formula	space group	system	method	volume [Å³ per atom]	lab value
monoclinic C₆H₈N₈O₈	#12	at 4.5 GPa	r2SCAN+D3(BJ)	8.1	C6H8N8O8 (C2/m) at ambient pressure: volume = 9.69 Å³/atom (294 K, diffraction)